CN3SO2F3 (P21/c): theory against experiment

Volume. Experiment gives 14.50 Å³/atom (150 K, diffraction). Calculations give 13.48 Å³/atom with r²SCAN+rVV10.